DFT results

Al$_{4}$RuNbTi$_{2}$ (Pmmm) by LAK → density of states within about 0.2 eV of the Fermi level 0.638 states/eV per atom
Zn6Te5Se (Cm) by GLLB-SC → hole mass (harmonic mean over directions) 0.242 m_e
FeInB$_{2}$O$_{6}$ (R$\bar{3}$), [11$\bar{2}$0] axis strained by +2%, remaining dimensions unchanged by MACE-MPA-0 (machine-learned potential) (remark: not the ground state) → lowest optical phonon at the zone centre (negative if imaginary) 161.8 cm⁻¹
Ga$_{4}$In$_{2}$PAs$_{5}$ (Pmm2), -1.2% strain applied along the [001] axis by GFN1-xTB (tight binding) → volume 24.1 Å³ per atom
Ga$_{2}$Zn$_{2}$LaSr (P$\bar{3}$m1) by SevenNet-l3i5 (machine-learned potential) → elastic constant C44 15.29 GPa, Poisson's ratio (Hill average) 0.329, longitudinal speed of sound in a polycrystal 3.438 km/s, transverse speed of sound in a polycrystal 1.734 km/s, elastic Debye temperature 198.9 K
GaAl4P5 (I-4) by r²SCAN (remark: without LO-TO splitting) → highest zone-center phonon frequency 441 cm⁻¹
Li3AsSe3S (Cm) by r²SCAN → hole mass (harmonic mean over directions) 1.117 m_e
Ag$_{5}$Ir$_{2}$ (C2/m) by PET-OMat-S (machine-learned potential) → volume 17.1 Å³ per atom
PdPtSb2 (P-3m1) by AM05 → density of states within about 0.2 eV of the Fermi level 0.482 states/eV per atom
Co$_{2}$Ca$_{2}$BSi (Immm), under biaxial strain of -3% in the (100) plane, other dimensions fixed by r²SCAN (remark: without LO-TO splitting) → highest zone-center phonon frequency 908 cm⁻¹
VZn2 (P6/mmm), on the lattice of VCu2 by PBEsol+SOC → density of states within about 0.2 eV of the Fermi level 0.929 states/eV per atom, largest spin moment on one atom 0.949 μB, largest orbital moment on one atom, in size 0.027 μB
MgAgZn (Imma) by SCAN → density of states within about 0.2 eV of the Fermi level 0.239 states/eV per atom
HZnOF (Pnma), shear strain of +4.5% between the [100] and [010] directions by PET-OMat-S (machine-learned potential) → energy relative to the unstrained cell 1.671 meV/atom, shear stress 1.146 GPa
SnTaTi$_{2}$ (P4/mmm) by optB86b-vdW → formation energy -0.28 eV per atom
Zr$_{2}$GeC (R3m) by HISS → lowest optical phonon at the zone centre (negative if imaginary) 103.1 cm⁻¹
delafossite CoPtO$_{2}$, shear strain of +1.5% between the [0001] and [11$\bar{2}$0] directions by GGA-PBEsol → resistivity at 300 K 3.9 μΩ cm [observed: unstrained CoPtO2 (delafossite 3R, R-3m): resistivity = 1.8 μΩ cm (single crystal, in the basal plane, 295 K, electrical transport)]
LaThN2I (P21/m) by GGA-PBEsol (remark: doubtful) → hole mass (harmonic mean over directions) 1.537 m_e
Al$_{7}$PAs$_{4}$Sb$_{2}$ (R3m), at the lattice parameters of Ga$_{7}$PAs$_{4}$Sb$_{2}$ by HSE → theoretical smallest direct gap 1.512 eV
AgPd$_{2}$B (R3m) by r²SCAN → formation energy -0.15 eV per atom
Cr$_{2}$Ge$_{2}$STe$_{3}$ (R3m) by SevenNet-0 (machine-learned potential) (remark: doubtful: it relaxed to a cell whose proportions differ from the given one's by over 8%) → lowest optical phonon at the zone centre (negative if imaginary) 38.28 cm⁻¹
CrZrGe (I4/mmm) by r²SCAN (remark: doubtful: the cells may be in different spin or electronic states, so their differences needn't come from the stated change) → density of states within about 0.4 eV of the Fermi level 0.579 states/eV per atom, highest zone-centre vibration of the computed cell 315.9 cm⁻¹
rutile HfO$_{2}$, -1% (001) biaxial strain by TM → theoretical smallest direct gap 4.054 eV [observed: unstrained HfO2 (phase not stated): smallest direct gap = 5.9 eV]
wurtzite CdO (P6$_{3}$mc) by GGA-PBEsol → energy relative to the zinc blende structure -11.77 meV/atom
hR24-WB$_{3}$ by GGA-PBEsol → elastic constant C33 475.2 GPa, elastic constant C44 277.8 GPa, Poisson's ratio (Hill average) 0.177, longitudinal speed of sound in a polycrystal 7.978 km/s, transverse speed of sound in a polycrystal 4.997 km/s, elastic Debye temperature 785.7 K